wurtzite GaP (space group P63mc) by r2SCAN+rVV10 → atomic volume 20 Å³ per atom; vs lab value: GaP (F-43m): volume = 20.24 Å³/atom (diffraction)
Y2CuGa8 (space group P4/mmm), [100] axis strained uniaxially by +1% by GGA-PBE → atomic volume 19 Å³ per atom
CaAgO2 (space group Cmme), [001] axis strained uniaxially by -2.4% by MACE-MPA-0 (machine-learned potential) → atomic volume 14 Å³ per atom
VO2 (space group I41/amd) by SevenNet-l3i5 (machine-learned potential) → atomic volume 11 Å³ per atom; vs lab value: VO2 (P21/c): volume = 9.84 Å³/atom (diffraction)